Sc3RuC3 (Cmcm); DFT (r2SCAN); μ_0M: 0.041 T; spin polarization at E_F: 3 %
LiV2(PO4)(P2O7) (C2); r²SCAN+U; μ_0M: 0.24 T
Ba3Ac2PuN6 (C2/m); DFT (r2SCAN); μ_0M: 0.096 T
Y8PtS3 (P6_3mc); r²SCAN+rVV10; μ_0M: 0.007 T; spin polarization at E_F: -31 %
Cs2CuCl4 (cesium tetrachlorocuprate) (Pnma); r²SCAN+rVV10; μ_0M: 0.026 T [experiment: Cs2CuCl4 (tetragonal layered, I4/mmm): saturation moment per atom 0.1557 μB (in the basal plane, 2 K, SQUID magnetization)]
K4MnSc3Te8 (R-3m); r²SCAN+rVV10; μ_0M: 0.093 T; spin polarization at E_F: 81 %
Na2CrNpO6 (P2_1/c); r²SCAN+U; μ_0M: 0.30 T
Fe6NiPd5 (Immm); DFT (r2SCAN); μ_0M: 1.52 T; spin polarization at E_F: -55 %
Zr2TiCo3 (Imma); DFT (r2SCAN); μ_0M: 0.36 T; spin polarization at E_F: 56 %
MnCoGa2 (P4/mmm); DFT (r2SCAN); μ_0M: 0.59 T; spin polarization at E_F: -14 % [experiment: MnCoGa2 (Fm-3m): saturation moment per atom 0.335 μB (5 K, magnetometry)]
CsU(PO4)2 (C2/m); r²SCAN+U; μ_0M: 0.052 T
Co3Cu (R-3m); DFT (r2SCAN); μ_0M: 1.44 T; spin polarization at E_F: -62 %
Sc6Sn2B (Fm-3m); DFT (r2SCAN); μ_0M: 0.14 T; spin polarization at E_F: 39 %
KCu4Cl7 (Pmn2_1); r²SCAN+U+rVV10; μ_0M: 0.086 T; spin polarization at E_F: -100 %
CaHfNi10 (Pmmm); DFT (r2SCAN); μ_0M: 0.30 T; spin polarization at E_F: -51 %
Ba13Sr3 (Amm2); DFT (r2SCAN); μ_0M: 0.005 T